With hybrid DFT (HSE06), we obtain for barium trisulfide (P-42₁m) (cell parameters taken from BaSe₃) a theoretical lowest direct band-gap energy E_dir of 2.384 eV. Experimentally, BaS3 (P-421m) has an optical gap of 2.6 eV (give or take 0.1, at room temperature, from a Tauc plot of transmittance, on a polycrystalline film). With hybrid DFT (HSE06), we obtain for Zn₂HgSeTe₂ (Cm) a theoretical lowest direct band-gap energy E_dir of 1.101 eV. With hybrid DFT (HSE06), we obtain for NaCuS (P6₃/mmc) a theoretical lowest direct band-gap energy E_dir of 1.474 eV, a direction-averaged hole mass m_h (harmonic mean) of 0.346 m0, a polycrystalline shear modulus in the Voigt-Reuss-Hill approximation of 25.95 GPa, a polycrystalline Young's modulus (Hill) of 66.01 GPa, a c11 of 134.7 GPa and a c12 of 61.49 GPa. With M06, we obtain for YAlF₆ (Fm-3m) a theoretical lowest direct band-gap energy E_dir of 8.876 eV. Calculations on CuIn₄AlSe₈ (P-42m) with hybrid DFT (HSE06) yield a theoretical lowest direct band-gap energy E_dir of 1.321 eV. With Hartree-Fock, we obtain for In₂Al₅Sb₇ (R3m) a theoretical lowest direct band-gap energy E_dir of 6.491 eV. Calculations on CsInTe2 (C2) with DFT-PBEsol yield a theoretical lowest direct band-gap energy E_dir of 1.673 eV. Calculations on Rb₃YCl₆ (R-3) (cell parameters taken from Rb₃LaCl₆) with HISS yield a theoretical lowest direct band-gap energy E_dir of 7.105 eV. Calculations on SiGe (P-4m2) with DFT (r2SCAN) yield a theoretical lowest direct band-gap energy E_dir of 0.693 eV. With DFT (r2SCAN), we obtain for CsNa2Bi (Pmmn) (-1.5% uniaxial strain along [010], other dimensions held) a theoretical lowest direct band-gap energy E_dir of 0.450 eV. Calculations on dicalcium silicide (Fm-3m) with DFT (LDA) yield a theoretical lowest direct band-gap energy E_dir of 0.405 eV. Experiment gives Ca2Si (Pnma) a band gap of 0.9 eV (298 K, from conductivity slope or optical absorption edge, not stated which). Calculations on Li₂CaOS (P4/mmm) with HSE12s yield a theoretical lowest direct band-gap energy E_dir of 4.379 eV.